Within r2SCAN meta-GGA, Ti3VFe4Co4Si4 [Fm-3m] is found to have a formation energy of -0.54 eV per atom. Within r²SCAN+rVV10, the ytterbium yttrium iodide YbYI5 [C2/m] is found to have a volume of 38.4 Å³/atom. the nickel boride NiB3 [Imma] was studied in r2SCAN meta-GGA (remark: the magnetic order is undecided), where its maximum atomic magnetic moment μ_max equals 0.21 μB, its saturation magnetization equals 0.07 T, its magnitude of the spin polarisation P at the Fermi energy equals 29 % and its FM stabilisation energy against the most favourable competing order equals 1 meV per magnetic atom. Within r2SCAN meta-GGA, copper difluoride (CuF2) [Pbca] is found to have a volume of 11.0 Å³/atom. In experiments on CuF2 (P21/c), the volume is 11.45 Å³/atom (diffraction). Cu2RuO5 [P-1] was studied in r2SCAN meta-GGA, where its maximum atomic magnetic moment μ_max equals 1.03 μB, its saturation magnetization equals 0.00 T and its magnitude of the spin polarisation P at the Fermi energy equals 100 %. Within r2SCAN meta-GGA, Mn4Rh2IrPt [I4/mmm] is found to have a formation energy of -0.51 eV per atom. Rb2TiIr3O12 [R-3m] was studied in r2SCAN meta-GGA, where its maximum atomic magnetic moment μ_max equals 0.69 μB, its saturation magnetization equals 0.00 T and its FM stabilisation energy against the most favourable competing order equals -10 meV per magnetic atom. Br3F5 [Cm] was studied in r²SCAN+rVV10, where its magnetization M equals 0.00 μB per atom. ZrSnSiO6 [P21/c] was studied in r²SCAN+rVV10, where its volume equals 11.1 Å³/atom. Within r2SCAN meta-GGA, the nickel gallium arsenide Ni3Ga2As [Pmn21] is found to have a G of 58 GPa and an elastic modulus of 153 GPa. the barium vanadium oxide BaV6O16 [P-1] was studied in r²SCAN+U, where its formation energy equals -2.43 eV per atom. RbTlI2Br2 [Pnna] (start: r²SCAN) was studied in GW (G0W0@r²SCAN), where its calculated band gap E_g equals 3.76 eV. C14 Laves phase NbFe2 [P63/mmc] was studied in r²SCAN+rVV10, where its formation energy equals -0.03 eV per atom. Experiment gives it a formation enthalpy of -11.1 kcal/mol (298 K). Mn4O5(OH)3 [Cm] was studied in r²SCAN+U, where its G equals 81 GPa and its elastic modulus equals 202 GPa. Within r2SCAN meta-GGA, Ta5Mo2C5 [I4/mmm] is found to have a bulk modulus B of 313 GPa. The (20-21) surface of Ti3CrCo6Si2 [P3m1] was studied in r2SCAN meta-GGA, where its γ_surf equals 2.55 J/m².